How well do first-principles methods describe LaZn4 (Cmcm)?

### Volume
| source | value | notes |
|---|---|---|
| r2SCAN | 19.34 Å³/atom | calculated |
| SOGGA | 18.57 Å³/atom | calculated |
| PBE | 19.86 Å³/atom | calculated |
| PET-OMat-S (machine-learned potential) | 19.89 Å³/atom | calculated |
| PBEsol | 18.77 Å³/atom | calculated |
| MACE-MPA-0 (machine-learned potential) | 20.03 Å³/atom | calculated |
| lab | 20.01 Å³/atom | 296 K, diffraction |

### Formation energy
| source | value | notes |
|---|---|---|
| PET-OMat-S (machine-learned potential) | -0.334 eV/atom | calculated |
| MACE-MPA-0 (machine-learned potential) | -0.337 eV/atom | calculated |
| r2SCAN | -0.373 eV/atom | calculated |
| PBE | -0.335 eV/atom | calculated |
| SOGGA | -0.299 eV/atom | calculated |
| PBEsol | -0.318 eV/atom | calculated |
| lab | -162 kJ/mol, or -0.336 eV per atom | formation enthalpy, give or take 0.031, at 298 K, by solution calorimetry in tin |
| lab | -162 kJ/mol, or -0.3358 eV/atom | formation enthalpy, powder, 298 K, solution calorimetry in liquid tin |